{"formula": "ScGeO(100) slab", "sg": "P4/nmm, No. 129", "xc": "DFT (r2SCAN)", "work function φ [eV]": 3.8}
{"formula": "MgWRu2(331) slab", "sg": "Fm-3m, No. 225", "xc": "DFT (r2SCAN)", "work function φ [eV]": 4.2}
{"formula": "In4BiTe2", "sg": "I41/amd", "case": "(101) surface", "xc": "r2SCAN+rVV10", "work function φ [eV]": 4.2}
{"formula": "Hf2GeC MAX phase(10-10) slab", "xc": "DFT (r2SCAN)", "work function φ [eV]": 3.8}
{"formula": "Mn3Ga4", "sg": "C2/m", "case": "(101) surface", "xc": "DFT (r2SCAN)", "work function φ [eV]": 4.4}
{"formula": "V5CAs3(11-22) slab", "sg": "P63/mcm, No. 193", "xc": "DFT (r2SCAN)", "work function φ [eV]": 4.3}
{"formula": "LiNi3Ga4(211) slab", "sg": "Im-3m, No. 229", "case": "spin polarization neglected", "xc": "DFT (r2SCAN)", "work function φ [eV]": 4.0}
{"formula": "PdZnIn(010) slab", "sg": "Cmcm, No. 63", "xc": "DFT (r2SCAN)", "work function φ [eV]": 4.4}
{"formula": "Ni3RuSi2(010) slab", "sg": "Pmc21, No. 26", "case": "spin polarization neglected", "xc": "DFT (r2SCAN)", "work function φ [eV]": 4.9}
{"formula": "BaZnIn3", "sg": "I4mm", "case": "(100) surface", "xc": "DFT (r2SCAN)", "work function φ [eV]": 3.6}
{"formula": "NiCdBi(100) slab", "sg": "F-43m, No. 216", "case": "spin polarization neglected", "xc": "RPBE", "work function φ [eV]": 4.0}
{"formula": "TiPt5Sb", "sg": "P4/mmm", "case": "(001) surface", "xc": "DFT (r2SCAN)", "work function φ [eV]": 4.9}
{"formula": "Mg2HfTa3N6(0001) slab", "sg": "P63/mcm, No. 193", "xc": "DFT (r2SCAN)", "work function φ [eV]": 3.9}
{"formula": "Sc2Mn3Co", "sg": "Cmcm", "case": "(112) surface", "xc": "DFT (r2SCAN)", "work function φ [eV]": 3.4}
{"formula": "PdAu3(111) slab", "sg": "I4/mmm, No. 139", "xc": "DFT (r2SCAN)", "work function φ [eV]": 5.1}
{"formula": "Ti5Ge(100) slab", "sg": "Cmmm, No. 65", "xc": "DFT (r2SCAN)", "work function φ [eV]": 3.8}
{"formula": "FeIrO4(110) slab", "sg": "I41md, No. 109", "xc": "DFT (r2SCAN)", "work function φ [eV]": 6.4}
{"formula": "Ca2Ir2Zn", "sg": "Immm", "case": "(001) surface", "xc": "DFT (PBEsol)", "work function φ [eV]": 1.9}
{"formula": "ThWGe2(010) slab", "sg": "Pnma, No. 62", "xc": "r2SCAN+rVV10", "work function φ [eV]": 3.8}
{"formula": "hcp scandium(10-11) slab", "sg": "P63/mmc, No. 194", "xc": "r2SCAN+rVV10", "work function φ [eV]": 3.5, "measured": "Sc (P63/mmc): work function 3.5 eV"}
{"formula": "KPd5Sb3(001) slab", "sg": "Cmcm, No. 63", "xc": "DFT (r2SCAN)", "work function φ [eV]": 3.1}
{"formula": "Pd4Au(100) slab", "sg": "I4/m, No. 87", "xc": "DFT (r2SCAN)", "work function φ [eV]": 4.9}
{"formula": "SrBi3(100) slab", "sg": "Pm-3m, No. 221", "xc": "DFT (PBEsol)", "work function φ [eV]": 4.1}
{"formula": "ordered RhIn0.5Ga0.5(001) slab", "sg": "P4/mmm, No. 123", "xc": "DFT (PBEsol)", "work function φ [eV]": 3.8}